Calculated properties

Q: What does DFT-PBEsol give for the NiS2(100) surface (Pnnm) (thickness t = 13.6 Å)?
A: The work function is 5.19 eV.

When AlSb (zincblende, F-43m) is measured, the work function is 4.86 eV.
Task: estimate the DFT (r2SCAN) result for the AlSb(010) surface (Cm) (thickness t = 6.4 Å).
Answer: work function 4.08 eV

Task: estimate the DFT (r2SCAN) result for the AlIrMnNb(110) surface (F-43m) (thickness t = 8.6 Å) (remark: doubtful).
Answer: work function 4.45 eV

Task: estimate the DFT (r2SCAN) result for Sn substituting for Al (4-fold site) in SrAg2Al2 (Cmme) (1 in 12).
Answer: density of states within about 0.4 eV of the Fermi level 0.445 states/eV per atom

Q: What does DFT (r2SCAN) give for the BeHSbSr(11-20) surface (P3m1) (thickness t = 8.4 Å)?
A: The surface energy is 0.77 J/m².

Q: What does DFT (r2SCAN) give for the AgAl2Au2Ca(11-20) surface (P-3m1) (thickness t = 11.1 Å)?
A: The work function is 4.24 eV.

Q: What does hybrid DFT (HSE06) give for the (110) surface of SrTiF6 (Fm-3m) (9.1 Å film)?
A: The electron affinity is 4.18 eV.

In the lab, InPd2 (Pnma) shows a formation enthalpy of -181.2 kJ/mol (powder, 320 K, liquid-tin solution calorimetry).
Task: estimate the BEEF-vdW result for InPd2 (C2/m) (remark: doubtful: it includes the strain energy of another functional's geometry).
Answer: formation energy -0.48 eV per atom

Q: What does DFT (r2SCAN) give for the (001) surface of orthorhombic CsO4I (Pnma) (7.2 Å film)?
A: The ionization potential is 7.69 eV.

Q: What does r2SCAN+rVV10 give for the Ni3Sn(100) surface (I4/mmm) (thickness t = 5.6 Å)?
A: The density of states within about 0.2 eV of the Fermi level is 1.225 states/eV per atom.

Task: estimate the optB86b-vdW result for substitutional indium on the zinc site (In_Zn) (9-fold site) in Ge2Pt2Zn3 (P63/mmc) (on 1 of 18 sublattice sites) (remark: doubtful: it includes the strain energy of another functional's geometry).
Answer: substitution energy 0.77 eV

Q: What does DFT (r2SCAN) give for the BGaMn(110) surface (Cmmm) (thickness t = 5.5 Å)?
A: The largest spin moment on one atom is 3.092 μB.

Task: estimate the DFT (r2SCAN) result for the IrMg3Y3Zn2(10-10) surface (P-62m) (thickness t = 6.2 Å).
Answer: work function 3.01 eV

Task: estimate the hybrid DFT (HSE06) result for substitutional iron on the copper site (Fe_Cu) in CuHf4Rh (P4/mmm) (on 1 of 4 sublattice sites).
Answer: density of states within about 0.4 eV of the Fermi level 0.520 states/eV per atom

Q: What does DFT (r2SCAN) give for the (100) surface of Rh5Ge3 (Pbam) (10.8 Å film)?
A: The mean distance to the nearest neighbour is 2.439 Å, the distance between the film's outermost nuclei is 9.732 Å and the shortest distance between two atoms is 2.396 Å.

Task: estimate the r2SCAN+SOC result for Ga substituting for Al (site 1 of 2) in Al4Hf2ZrC6 (R-3m) (1 in 16) (remark: doubtful: it includes the strain energy of another functional's geometry).
Answer: substitution energy 1.13 eV